DFT results

According to MACE-MPA-0 (machine-learned potential), TiTaW2 (space group P4mm) has a bulk modulus K of 187 GPa.
According to DFT (PBEsol), InBN2 (space group P-4m2, No. 115) has a bulk modulus K of 220 GPa.
Measurements on ScSb (Fm-3m) find a bulk modulus of 58 GPa. According to DFT (PBEsol), rock-salt ScSb (space group Fm-3m) has a bulk modulus K of 73 GPa.
In the lab, unstrained BeSe (zinc blende (B3), F-43m) shows a bulk modulus of 92.2 GPa (powder, 300 K). At the DFT (PBEsol) level, zinc-blende beryllium selenide (-1.2% uniaxial strain along [110]) shows a bulk modulus K of 82 GPa.
At the PET-OMAD-S (machine-learned potential) level, MgZnO2 (magnesium zinc oxide) (space group Cm, No. 8) shows a bulk modulus K of 129 GPa.
As measured, Al (Fm-3m) at ambient pressure has a bulk modulus of 75 GPa (adiabatic). At the DFT (PBEsol) level, face-centered cubic aluminium (at 2.5 GPa) shows a bulk modulus K of 94 GPa.
According to DFT (PBEsol), zinc silicon nitride (space group P3m1, No. 156) has a bulk modulus K of 186 GPa.
At the DFT (PBEsol) level, Be4TeS3 (space group P-43m, No. 215) shows a bulk modulus K of 84 GPa.
Experiment gives unstrained InN (wurtzite, P63mc) a bulk modulus of 139 GPa (from measured elastic constants). At the DFT (PBEsol) level, wurtzite indium(III) nitride (space group P6_3mc, No. 186) (+1% uniaxial strain along [0001]) shows a bulk modulus K of 132 GPa.
According to PET-OMAD-S (machine-learned potential), Ca2As (calcium arsenide) (space group I4/mmm, No. 139) has a bulk modulus K of 41 GPa.
At the DFT (PBEsol) level, B2AsSb (space group P-4m2, No. 115) shows a bulk modulus K of 120 GPa.
When GeTe (R3m) is measured, the bulk modulus is 49.9 GPa. According to DFT (PBEsol), alpha-germanium monotelluride has a bulk modulus K of 44 GPa.
According to DFT (PBEsol), CaRh2P2 (calcium rhodium phosphide) (space group I4/mmm, No. 139) has a bulk modulus K of 151 GPa.
At the DFT (PBEsol) level, MgZnSe2 (magnesium zinc selenide) (space group P-4m2, No. 115) shows a bulk modulus K of 56 GPa.
At the r2SCAN meta-GGA level, TiTaGe2 (titanium tantalum germanide) (space group R-3m, No. 166) shows a bulk modulus K of 137 GPa.
Experiment gives TaN (phase not stated) a bulk modulus of 288 GPa. According to PET-OMAD-S (machine-learned potential), tantalum mononitride (space group I4_1md, No. 109) has a bulk modulus K of 310 GPa.
According to PET-OMAD-S (machine-learned potential), the Ca-Cd compound CaCd (space group R-3m, No. 166) has a bulk modulus K of 36 GPa.
At the DFT (PBEsol) level, MoTa2CN2 (space group Amm2, No. 38) shows a bulk modulus K of 325 GPa.
Experimentally, unstrained ZnO (zincite, P63mc) has a bulk modulus of 142.6 GPa (single crystal, 298 K, adiabatic, constant electric field). At the DFT (PBEsol) level, zinc-blende ZnO (-1.2% uniaxial strain along [110]) shows a bulk modulus K of 149 GPa.
At the EAM (force field) level, the Ti-Cu-Al compound TiCuAl (space group I4mm, No. 107) (remark: doubtful: it relaxed to a cell whose proportions differ from the given one's by over 8%) shows a bulk modulus K of 80 GPa.
At the r2SCAN meta-GGA level, chalcopyrite-ordered InGaAs2 shows a bulk modulus K of 66 GPa.
According to DFT (PBEsol), Zn4Se3O (space group P-43m, No. 215) has a bulk modulus K of 77 GPa.
As measured, Ba (Im-3m) has a bulk modulus of 10.5 GPa (isothermal). At the PET-OMAD-S (machine-learned potential) level, barium metal (space group Im-3m, No. 229) shows a bulk modulus K of 7 GPa.
Measurements on KMgF3 (Pm-3m) find a bulk modulus of 75.6 GPa (cubic perovskite, 298 K, adiabatic, from single-crystal elastic constants, ultrasonic pulse). At the DFT (PBE) level, cubic perovskite potassium magnesium trifluoride shows a bulk modulus K of 67 GPa.
At the DFT (PBEsol) level, NaNCO (space group R3m, No. 160) shows a bulk modulus K of 27 GPa.
Experimentally, SrMoO4 (I41/a) has a bulk modulus of 73 GPa (from elastic constants compiled in Landolt-Börnstein). At the PET-OMAD-S (machine-learned potential) level, tetragonal strontium molybdate(VI) shows a bulk modulus K of 69 GPa.
At the DFT-LDA level, full-Heusler SnNi2Ti shows a bulk modulus K of 191 GPa.
At the DFT-LDA level, Li2AlGaTe4 (lithium aluminum gallium telluride) (space group I-4, No. 82) shows a bulk modulus K of 33 GPa.
According to DFT (PBEsol), Cu3OI (space group Pm-3m, No. 221) has a bulk modulus K of 105 GPa.
Measurements on CsF (Fm-3m) find a bulk modulus of 23.5 GPa (rock-salt). According to DFT (PBEsol), B1 caesium fluoride has a bulk modulus K of 26 GPa.
At the DFT (PBEsol) level, KRhO2 (potassium rhodium oxide) (space group R-3m, No. 166) shows a bulk modulus K of 130 GPa.
At the DFT (PBEsol) level, ZrTiC2 (space group P4/nmm) (2 + 2 superlattice) shows a bulk modulus K of 243 GPa.